Computed values

Task: estimate the r2SCAN50 result for tetragonal InAl2BN4 [P-42m] (pressure: 10 GPa).
Answer: calculated direct gap Eg,dir 6.540 eV

Q: What does HISS give for rhombohedral ordered Mg0.4Zn0.6S0.2Se0.8 [R3m]?
A: The calculated direct gap Eg,dir is 3.212 eV.

Q: What does r2SCAN+rVV10 give for tetragonal Nb5Fe [P4/mmm]?
A: The volume per atom is 16.8 Å^3/atom.

Task: estimate the r2SCAN meta-GGA result for orthorhombic Cs3H2F [Fmmm].
Answer: ε∞ (isotropic average) 2.702 and direction-averaged n(0) 1.644

Task: estimate the DFT (PBEsol) result for tetragonal Ca2OSe [I-42d].
Answer: volume per atom 21.2 Å^3/atom

Task: estimate the r2SCAN meta-GGA result for anatase (titania) (+1% biaxial strain parallel to (100)).
Answer: strain energy 1.988 meV/atom and mean biaxial stress (tension positive) 3.014 GPa

Q: What does optB88-vdW give for cubic VRh3 [Pm-3m] (uniaxial [001] strain of -1.2%)?
A: The average DOS within approximately ±0.2 eV of the Fermi level is 0.638 states/eV per atom, the mean magnitude of the group velocity on the Fermi surface is 4.713 10⁵ m/s, the strain energy is 1.945 meV/atom and the uniaxial stress (tension positive) is -3.681 GPa.

Task: estimate the HSE03 result for Mg2NiO3 [P-3m1].
Answer: highest spin moment of any atom 1.728 Bohr magnetons

Q: What does r2SCAN meta-GGA give for Rb2LiAlF6 [P-3m1]?
A: The average electron effective mass is 0.53 mₑ.

Q: What does HISS give for tetragonal MgTeO4 [I-4] (fixed MgSeO4 cell) (remark: without LO-TO splitting)?
A: The highest Γ-point phonon frequency is 927 1/cm.

Task: estimate the DFT (PBEsol) result for monoclinic ordered SrGe2Sb1.5As0.5 [Cm].
Answer: volume per atom 26.4 Å^3/atom

Task: estimate the r2SCAN meta-GGA result for MnRh2Al3 [P4/mmm] (+3% biaxial strain in the (110) plane, other dimensions held).
Answer: lowest ω_opt(Γ) (< 0 if imaginary) 99.55 1/cm

Task: estimate the DFT-LDA result for BaSrAuBi [F-43m] (remark: without LO-TO splitting).
Answer: highest Γ-point phonon frequency 108 1/cm

Q: What does DD-RSH-CAM give for tetragonal YBiV2O8 [I-4m2]?
A: The calculated energy band gap is 5.08 eV.
Measurements on Bi0.5Y0.5VO4 (alloy, I41/amd) find a band gap of 2.7 eV (diffuse reflectance onset).

Q: What does MS2 give for SrPdTe [F-43m] (on the lattice of CaPdTe)?
A: The calculated energy band gap is 0.70 eV.

Task: estimate the SevenNet-0 (machine-learned potential) result for tetragonal La2FeAlO6 [I4/m] (-1.5% biaxial strain parallel to (001)) (remark: not the ground state).
Answer: strain energy 4.303 meV/atom and mean biaxial stress (tension positive) -3.969 GPa